First-principles data

InGaAsSb in Pmm2 was studied in PET-MAD-S 1.6 (machine-learned potential), where its lowest zone-center optical phonon frequency (negative if imaginary) equals 57.81 cm⁻¹.
monoclinic BaCaTi2O6 in Pm, monoclinic (pressurized to 12 GPa) was studied in DFT (PBEsol), where its electron effective mass m* equals 0.53 m_0.
Within PBE+U, ilmenite-type manganese metagermanate in R-3, rhombohedral is found to have a formation energy from the elements of -2.10 eV per atom.
Cd2SSe in Pmn21 was studied in DFT (PBEsol), where its volume per atom equals 26.7 Å³ per atom.
Within DFT (PBEsol), rhombohedral ordered SnSe0.5S1.5 in R-3m, rhombohedral is found to have an arithmetic mean of the Voigt and Reuss shear moduli of 25.60 GPa, a Young's modulus (Voigt–Reuss–Hill average) of 63.23 GPa, a C11 of 74.92 GPa, a C12 of 21.64 GPa and a C13 of 19.74 GPa.
Within r2SCAN meta-GGA, trigonal ordered Cd0.5Hg0.5Se in P3m1, trigonal (uniaxial strain ε = -2.4% along [1-100]) (remark: doubtful: the gap is so narrow that the bands may be crossed or inverted) is found to have a calculated band-gap energy of 0.06 eV.
Within r²SCAN+rVV10, orthorhombic Ba2LaAg3O7 in Pmmm, orthorhombic (with the lattice vectors of Ba2LaCu3O7) is found to have a calculated band-gap energy of 0.00 eV.
hexagonal WMoS2Te2 in P-6m2, hexagonal (pressurized to 4 GPa) was studied in PBE+D3(BJ), where its change in cell volume equals -5.888 %.
Within SevenNet-l3i5 (machine-learned potential), PdPtGaAl in P4mm (remark: doubtful: it relaxed to a cell whose proportions differ from the given one's by over 8%) is found to have a lowest zone-center optical phonon frequency (negative if imaginary) of 43.05 cm⁻¹.
Within DFT (PBE), CoAuAs2S2 in P21 (-1.5% biaxial strain in the (010) plane) is found to have a first-shell As bond distance (max.) of 2.600 Å and a strain along the (010) plane normal of 1.321 %.
wurtzite cadmium selenide in P63mc, hexagonal was studied in MACE-MPA-0 (machine-learned potential), where its arithmetic mean of the Voigt and Reuss shear moduli equals 13.09 GPa, its Young's modulus (Voigt–Reuss–Hill average) equals 35.34 GPa, its C11 equals 57.35 GPa, its C12 equals 33.32 GPa, its C13 equals 25.84 GPa and its C33 equals 68.60 GPa. In the lab, it shows a shear modulus of 15.3 GPa, a Young's modulus of 42 GPa, a C11 of 74 GPa (single crystal, 298 K), a C12 of 45.2 GPa (hexagonal, point group 6mm, single crystal), a C13 of 38.9 GPa (hexagonal, single crystal, 298 K) and a C33 of 84.3 GPa (hexagonal, single crystal, 298 K).
Within DFT (PBEsol), tetragonal CPb9 in I-4, tetragonal is found to have a DOS within ~0.2 eV of EF of 0.572 states/eV per atom.
monoclinic In6Se7 in P21/m, monoclinic (uniaxial strain ε = -0.8% along [010]) was studied in r2SCAN meta-GGA, where its E_strain equals 0.359 meV per atom and its uniaxial tensile stress (negative in compression) equals -0.517 GPa.
monoclinic Ga5AlAs6 in Cm, monoclinic ((001) biaxial strain, ε = +1.5%) was studied in DFT (PBE), where its first-shell Al bond distance (max.) equals 2.509 Å and its strain along the (001) plane normal equals -0.683 %.
trigonal LuY2Ni3Sb3 in P3m1, trigonal (uniaxial strain ε = -1% along [11-20]) was studied in DFT (PBE), where its unit-cell parameter a equals 4.473 Å, its unit cell dimension c equals 11.00 Å, its density equals 7.840 g cm⁻³, its avg. NN distance rNN equals 2.713 Å, its d_min(Sb–first shell) equals 2.685 Å and its first-shell Sb bond distance (max.) equals 2.791 Å.
Within r2SCAN meta-GGA, monoclinic SnGe2O6 in C2, monoclinic (remark: doubtful) is found to have a harmonic average of the effective mass of holes over crystal directions of 4.707 m_0.
Within DFT (PBE), cubic strontium zirconate is found to have a volume per atom of 14.5 Å³ per atom. As measured, SrZrO3 (Pnma) has a volume of 13.79 Å³/atom (diffraction).
orthorhombic IrHf2NbO8 in Cmm2, orthorhombic (+2.4% axial strain along [100] at fixed cross-section) was studied in PET-OMat-S (machine-learned potential), where its E_strain equals 8.966 meV per atom and its uniaxial tensile stress (negative in compression) equals 9.320 GPa.
tetragonal Ti7C3N4 in I4mm, tetragonal ((001) biaxial strain, ε = +1%) was studied in PET-OMat-S (machine-learned potential), where its volume per atom equals 10.0 Å³ per atom.
Within PET-OMat-S (machine-learned potential), tetragonal CrN (chromium nitride) in I4/mmm, tetragonal (pressurized to 10 GPa) is found to have a volume per atom of 8.5 Å³ per atom. In the lab, CrN (Fm-3m) at ambient pressure shows a volume of 8.92 Å³/atom (diffraction).
Within DFT (PBEsol), orthorhombic PtCoGeSi in Pmn21, orthorhombic is found to have a density of 10.65 g cm⁻³, an avg. NN distance rNN of 2.343 Å, a unit-cell parameter a of 3.486 Å, a length of lattice vector b of 5.313 Å, a unit cell dimension c of 5.972 Å and an average Co-site bond length (10 nearest neighbors) of 2.593 Å.
tetragonal Ba4Al2TaNbO12 in I4/mmm, tetragonal was studied in MACE-MPA-0 (machine-learned potential), where its compression modulus equals 146 GPa.
monoclinic ordered Cd0.625Hg0.375Te in Pm, monoclinic ((010)-plane biaxial strain: +3%, cell clamped out of plane) was studied in DFT-LDA (remark: doubtful), where its E_strain equals 16.98 meV per atom.
A 2D form of HfSn3S8 (isotropic in-plane strain of +2%) was studied in DFT (PBEsol), where its CBM depth below vacuum equals 5.97 eV.
cubic cesium cadmium bromide was studied in DFT (PBEsol), where its volume per atom equals 33.1 Å³ per atom. In the lab, it shows a volume of 30.28 Å³/atom (diffraction).
trigonal Cd3MgSe3Te in P3m1, trigonal (uniaxial strain ε = +0.5% along [11-20]) was studied in GLLB-SC, where its calculated direct gap Eg,dir equals 1.575 eV.
Within DFT (PBEsol), tetragonal ordered Sn0.5Si0.5O2 in I41/amd, tetragonal is found to have a density of 5.451 g cm⁻³, an avg. NN distance rNN of 1.713 Å, a unit-cell parameter a of 6.495 Å, a unit cell dimension c of 6.088 Å and an average Sn-site bond length (8 nearest neighbors) of 2.181 Å.
hexagonal ordered In0.5Ga0.5S in P63mc, hexagonal ((0001) biaxial strain, ε = +3%) was studied in PBE+D3(BJ), where its electron effective mass m* equals 0.12 m_0.
Within HSE06 hybrid DFT, tetragonal Tl2PdCl4 in P4/mmm, tetragonal is found to have a calculated direct gap Eg,dir of 2.861 eV.
Within PET-MAD-S 1.6 (machine-learned potential), tetragonal YLuGa2O6 in I-42m, tetragonal (pressurized to 2.5 GPa) is found to have a volume per atom of 10.7 Å³ per atom.
Within WC, tetragonal NiAg3 in P4/mmm, tetragonal (uniaxial strain ε = -0.5% along [110]) is found to have a mean carrier speed at the Fermi energy of 5.423 10⁵ m/s.
Within DFT (PBE), rhombohedral SrTiNi2Bi2 in R3m, rhombohedral (remark: doubtful) is found to have a DOS within ~0.2 eV of EF of 0.256 states/eV per atom.